Simulation summary

Compound & Space group & Case & experimental value & Functional & Remark & Result \\
\hline
Al₂S₃ & P-3m1, #164 & - & Al2S3 (α, P61): band gap = 4.1 eV (300 K) & PBE+D3(BJ) & - & calculated energy gap 1.03 eV \\
H-LaBO₃ & - & - & - & PBE+D3 & - & calculated direct gap Eg,dir 4.374 eV \\
Fe₄O₅ & Cmcm, #63 & - & volume = 9.94 Å³/atom (diffraction) & MACE-MPA-0 (machine-learned potential) & not the ground state & average volume per atom 10.7 Å^3/atom \\
WSe₂ & - & ultrathin sheet & - & HSE06 hybrid DFT & - & IP 5.49 eV \\